MoPt (space group P-6m2) was studied in r2SCAN, where its (ρλ)_ab equals 6.455 10⁻¹⁶ Ω m² and its ρ0λ along c equals 6.562 10⁻¹⁶ Ω m².
CdZn3S3Se (space group Pmm2) was studied in SevenNet-l3i5+D3(BJ) (machine-learned potential) (remark: without LO-TO splitting), where its ω_max(Γ) equals 309 1/cm.
Within HSE06, ZrSi4C5 (space group P3m1) (using the TiSi4C5 cell parameters) is found to have a theoretical minimum direct band gap of 1.715 eV.
V3AuCu (space group I4mm) was studied in PBEsol, where its lowest Γ-point phonon frequency excluding acoustic modes (imaginary reported as negative) equals 119.5 1/cm, its basal-plane resistivity due to electron-phonon scattering at room temperature equals 38.69 micro-ohm cm, its phonon resistivity ρph parallel to c at room temperature equals 59.92 micro-ohm cm, its electron-phonon interaction constant lambda equals 0.557 and its electron mean free path at room temperature equals 2.755 nm.
GaAl5P6 (space group C222) was studied in r2SCAN (remark: without LO-TO splitting), where its ω_max(Γ) equals 459 1/cm.
Within EAM (force field), NiAl (nickel monoaluminide) (space group P213) is found to have a V/N of 14.3 Å3/atom. In the lab, NiAl (Pm-3m) shows a volume of 11.96 Å³/atom (diffraction).
V4GaSi (space group P4/mmm) was studied in HSE06, where its theoretical bandgap energy equals 0.00 eV.
B-tantalum pentoxide (-1.5% (001) biaxial strain, out-of-plane dimension fixed) was studied in HISS, where its theoretical bandgap energy equals 5.62 eV. Experiment gives unstrained Ta2O5 (phase not stated) a band gap of 4.2 eV (300 K).